compound & space group & system & functional & remark & result & experimental value \\
\hline
Mg$_{2}$Ti$_{3}$O$_{8}$ (magnesium titanium oxide) & #212 & - & PBE0 & - & calculated minimum direct band gap 6.10 eV; mass per unit volume 3.57 g/cc; decomposition energy ΔE$_{d}$ (compound minus competing phases) 31 meV atom⁻¹ & - \\
ScRu$_{2}$Sb (scandium ruthenium antimonide) & #225 & - & HSE06 & - & calculated minimum direct band gap 0.23 eV & - \\
CdSe (cadmium selenide) & #223 & - & HSE06 & - & calculated minimum direct band gap 1.63 eV & CdSe (P63mc): band gap 1.7 eV (300 K) \\
ScAsS$_{4}$ & #2 & - & HSE06 & - & calculated minimum direct band gap 2.56 eV; mass per unit volume 2.59 g/cc; decomposition energy ΔE$_{d}$ (compound minus competing phases) 92 meV atom⁻¹ & - \\
CdTe2 & Pnnm & - & HSE06 & - & calculated minimum direct band gap 0.80 eV & - \\
InO (indium oxide) & #139 & - & r²SCANh & - & calculated minimum direct band gap 1.71 eV; calculated band-gap energy (incl. SOC) 1.72 eV; mass per unit volume 6.02 g/cc; decomposition energy ΔE$_{d}$ (compound minus competing phases) -8 meV atom⁻¹ & - \\
KCaVO$_{4}$ (potassium calcium vanadium oxide) & #2 & NSP calculation & HSE06 & - & calculated minimum direct band gap 5.70 eV; mass per unit volume 2.72 g/cc & - \\
HfOS & Pnma & - & HSE06 & - & calculated minimum direct band gap 3.19 eV & - \\
MgVO3 & R3c & - & r2SCAN & - & calculated minimum direct band gap 0.28 eV & - \\
Cu$_{8}$GeTeS$_{5}$ & #31 & - & HSE06 & - & calculated minimum direct band gap 1.52 eV & - \\
Sc$_{3}$TaO$_{7}$ (scandium tantalum oxide) & #12 & - & HSE06 & - & calculated minimum direct band gap 4.75 eV & - \\
VO2F & Cc & - & HSE06 & - & calculated minimum direct band gap 2.98 eV & - \\
CaF2 & P42/mnm & - & r2SCAN & - & calculated minimum direct band gap 7.60 eV & CaF2 (Fm-3m): smallest direct gap 12.1 eV (far-UV reflectance) \\
W$_{2}$Se$_{7}$ (tungsten selenide) & #143 & - & HSE06+D3 & - & calculated minimum direct band gap 1.77 eV; calculated band-gap energy (incl. SOC) 1.59 eV; mass per unit volume 7.86 g/cc; decomposition energy ΔE$_{d}$ (compound minus competing phases) 82 meV atom⁻¹ & - \\
Ruddlesden-Popper Ba2ZrO4 & I4/mmm & - & HSE06 & - & calculated minimum direct band gap 4.79 eV; calculated band-gap energy (incl. SOC) 4.61 eV & - \\
MgSi$_{10}$N$_{14}$ & #11 & - & HSE06 & - & calculated minimum direct band gap 3.68 eV & - \\
NaAlCr$_{4}$O$_{8}$ (sodium aluminum chromium oxide) & #216 & - & r²SCAN+U & - & calculated minimum direct band gap 2.95 eV & - \\
Y$_{2}$AlTe$_{2}$I$_{5}$ & #12 & - & r²SCAN0 & - & calculated minimum direct band gap 3.96 eV; mass per unit volume 4.31 g/cc; decomposition energy ΔE$_{d}$ (compound minus competing phases) 34 meV atom⁻¹ & - \\
Cd$_{2}$AuAlS$_{4}$ (cadmium gold aluminum sulfide) & #121 & - & HSE06 & - & calculated minimum direct band gap 1.83 eV & - \\
Sc$_{2}$GeS$_{5}$ & #44 & - & HSE06 & - & calculated minimum direct band gap 2.29 eV & - \\
HfZrO4 & P-4m2 & - & HSE06 & - & calculated minimum direct band gap 6.04 eV; calculated band-gap energy (incl. SOC) 5.96 eV & - \\
π-DyBO$_{3}$ & - & - & HSE06 & 4f levels left out & calculated minimum direct band gap 7.27 eV & - \\
AsPo$_{2}$ & #14 & - & HSE06 & - & calculated minimum direct band gap 0.62 eV & - \\
Lu$_{2}$HfO$_{5}$ (lutetium hafnium oxide) & #63 & - & HSE06 & - & calculated minimum direct band gap 5.84 eV; calculated band-gap energy (incl. SOC) 5.69 eV & - \\
Pr$_{2}$O$_{2}$S & #194 & - & HSE06 & 4f levels left out & calculated minimum direct band gap 4.18 eV & - \\
Cu$_{2}$GeSe$_{3}$ & #62 & - & HSE06 & - & calculated minimum direct band gap 0.84 eV; mass per unit volume 5.36 g/cc; decomposition energy ΔE$_{d}$ (compound minus competing phases) 38 meV atom⁻¹ & Cu2GeSe3 (Imm2): band gap 0.78 eV; Cu2GeSe3 (ZnS type): density 5.65 g/cm³ (X-ray) \\
CsCdP$_{7}$ (cesium cadmium phosphide) & #146 & - & r²SCANh & - & calculated minimum direct band gap 2.29 eV; calculated band-gap energy (incl. SOC) 2.27 eV; mass per unit volume 2.74 g/cc; decomposition energy ΔE$_{d}$ (compound minus competing phases) 62 meV atom⁻¹ & - \\
MgSnAsP & #24 & - & r²SCANh & - & calculated minimum direct band gap 1.86 eV; mass per unit volume 3.96 g/cc & - \\
CdIn$_{2}$SnP$_{4}$ (cadmium indium tin phosphide) & #121 & - & HSE06 & - & calculated minimum direct band gap 1.30 eV & - \\
P2O3 & P21/c & - & r²SCAN+rVV10 & - & calculated minimum direct band gap 4.23 eV & - \\
ZnIn$_{2}$Se$_{3}$ (zinc indium selenide) & #160 & - & HSE06 & - & calculated minimum direct band gap 1.21 eV; calculated band-gap energy (incl. SOC) 1.15 eV & - \\
Na$_{3}$CrF$_{6}$ (sodium chromium fluoride) & #14 & - & HSE06 & - & calculated minimum direct band gap 6.01 eV; mass per unit volume 3.13 g/cc; decomposition energy ΔE$_{d}$ (compound minus competing phases) -34 meV atom⁻¹ & - \\